Simulation summary

HfTaNb2N4 (P3m1), neutral Ta-on-Nb antisite (site 1 of 2), 32-atom cell by r2SCAN → D(E) averaged from about 0.4 eV below to about 0.4 eV above E_F 0.228 states/eV per atom
hexagonal Hf2S (P63/mmc) by PBEsol → D(E) averaged from about 0.4 eV below to about 0.4 eV above E_F 0.432 states/eV per atom
hexagonal Ti2Ga (P63/mmc) by LDA → D(E) averaged from about 0.4 eV below to about 0.4 eV above E_F 1.101 states/eV per atom
fcc Ac, cesium substitutional (CsAc), dopant: Cs, 12.5% by SCAN → D(E) averaged from about 0.4 eV below to about 0.4 eV above E_F 1.568 states/eV per atom
monoclinic Hf2ZrTiN4 (P2/m), substitutional oxygen impurity at the nitrogen site (ON) (next to 3 Hf, 2 Ti and 1 Zr), dopant: O, 12.5% by PBE → D(E) averaged from about 0.4 eV below to about 0.4 eV above E_F 0.336 states/eV per atom
hexagonal Zr3Ti2Si3 (P63/mcm) by SCAN → D(E) averaged from about 0.4 eV below to about 0.4 eV above E_F 0.546 states/eV per atom
rhombohedral FeCoSi4 (R-3m), substitutional gallium impurity at the iron site (GaFe), 1 out of 4 by LDA → D(E) averaged from about 0.4 eV below to about 0.4 eV above E_F 0.432 states/eV per atom
monoclinic NbW3S4Se4 (Pm) by LDA → D(E) averaged from about 0.4 eV below to about 0.4 eV above E_F 0.244 states/eV per atom
alpha-Co (P63/mmc) by WC → D(E) averaged from about 0.4 eV below to about 0.4 eV above E_F 1.001 states/eV per atom, spin polarisation near the Fermi level -42.13 %, largest single-site spin moment (m_max) 1.605 μB [lab value: ordered moment 1.71 μB (powder, for Co)]
cubic Ru3RhAl4 (Im-3m) by rSCAN → D(E) averaged from about 0.4 eV below to about 0.4 eV above E_F 0.605 states/eV per atom
W2IrPt (Pmm2), neutral Pt-on-W antisite (site 2 of 2), 32-atom cell by PBE → D(E) averaged from about 0.4 eV below to about 0.4 eV above E_F 0.611 states/eV per atom
Hf2Ta3C5 (Immm), neutral Hf vacancy, 30-atom cell by r²SCAN+SOC → D(E) averaged from about 0.4 eV below to about 0.4 eV above E_F 0.234 states/eV per atom
orthorhombic TiW2ReS8 (Pmm2) by r²SCAN+D3(BJ) → D(E) averaged from about 0.4 eV below to about 0.4 eV above E_F 0.339 states/eV per atom
monoclinic GeC (C2), substitutional gallium impurity at the germanium site (GaGe) (site 1 of 3), 1 out of 15 by GFN1-xTB (tight binding) → D(E) averaged from about 0.4 eV below to about 0.4 eV above E_F 0.301 states/eV per atom
L21 Ru2FeSi, substitutional cobalt impurity at the ruthenium site (CoRu), 1 out of 16 by PBE → D(E) averaged from about 0.4 eV below to about 0.4 eV above E_F 0.655 states/eV per atom, spin polarisation near the Fermi level 24.26 %, total magnetic moment per cell 32.05 μB, largest single-site spin moment (m_max) 3.002 μB
Si2CGe (Pmm2), Li substituting for Si (next to 2 Ge and 2 Si), 1 in 16 by GFN1-xTB (tight binding) → D(E) averaged from about 0.4 eV below to about 0.4 eV above E_F 0.281 states/eV per atom